Q: What does PBE give for KCu4AsS4 in P21?
A: The cell volume per atom is 20.0 Å³ per atom.
In experiments on KCu4AsS4 (P21), the volume is 19.65 Å³/atom (293 K, diffraction).

Q: What does r2SCAN+rVV10 give for MgFe2Se4 in I-4, no. 82?
A: The cell volume per atom is 24.6 Å³ per atom.

Q: What does r2SCAN give for Na2TaNbO6 in P21?
A: The cell volume per atom is 11.8 Å³ per atom.

Task: estimate the r2SCAN+U result for MnInBr3 in Pnma, no. 62.
Answer: cell volume per atom 29.7 Å³ per atom

Task: estimate the r2SCAN result for NaCaScO3 in C2/m, no. 12.
Answer: cell volume per atom 12.3 Å³ per atom

Q: What does r2SCAN give for PaN2 in P21/c?
A: The cell volume per atom is 13.5 Å³ per atom.

Task: estimate the r2SCAN result for Ni3VS4 in P-43m.
Answer: cell volume per atom 18.0 Å³ per atom

Task: estimate the r2SCAN result for CsAg3Te2 in P-3m1.
Answer: cell volume per atom 29.8 Å³ per atom

Q: What does r2SCAN+U give for Li4Cr3VO8 in C2/m?
A: The cell volume per atom is 8.8 Å³ per atom.

Q: What does r2SCAN+rVV10 give for AgBiP2S6 in P-1, no. 2?
A: The cell volume per atom is 21.9 Å³ per atom.
Experiment gives AgBiP2S6 (P-1) a volume of 21.67 Å³/atom (293 K, diffraction).

Q: What does PBE give for PbCl4 in Pmmn?
A: The cell volume per atom is 31.6 Å³ per atom.
Measurements on PbCl4 (C2/c) find a volume of 30.40 Å³/atom (150 K, diffraction).

Q: What does r2SCAN+rVV10 give for Rb2NiCl6 in P63mc, no. 186?
A: The cell volume per atom is 24.9 Å³ per atom.

Q: What does r2SCAN give for KIrIn4 in P4/nbm, no. 125 (spin-unpolarized)?
A: The cell volume per atom is 29.4 Å³ per atom.

Q: What does r2SCAN+rVV10 give for NiCoFe2Se8 in P-1, no. 2?
A: The cell volume per atom is 16.6 Å³ per atom.

Q: What does r2SCAN+rVV10 give for TaMoSe4 in Pm, no. 6?
A: The cell volume per atom is 21.3 Å³ per atom.

Q: What does PBE give for LiMg3Sn2 in Pn-3m?
A: The cell volume per atom is 25.9 Å³ per atom.

Task: estimate the r2SCAN result for Fe2NiIrPt in Cm, no. 8.
Answer: cell volume per atom 13.1 Å³ per atom

Q: What does r2SCAN give for TlTaO3 in R3m?
A: The cell volume per atom is 15.1 Å³ per atom.

Q: What does r2SCAN give for Mn4FeCo7Si4 in P-43m, no. 215?
A: The cell volume per atom is 10.8 Å³ per atom.

Task: estimate the r2SCAN+U result for Rb2NaCoCl6 in Immm, no. 71.
Answer: cell volume per atom 26.3 Å³ per atom

Task: estimate the r2SCAN result for K2AuSb in Cmcm, no. 63.
Answer: cell volume per atom 34.1 Å³ per atom

Q: What does PBE give for CsCuZnTe2 in I-4m2, no. 119?
A: The cell volume per atom is 30.8 Å³ per atom.

Task: estimate the r2SCAN+rVV10 result for SrCa2F6 in Immm, no. 71.
Answer: cell volume per atom 14.1 Å³ per atom

Q: What does r2SCAN give for YReB4 in Pbam, no. 55?
A: The cell volume per atom is 10.3 Å³ per atom.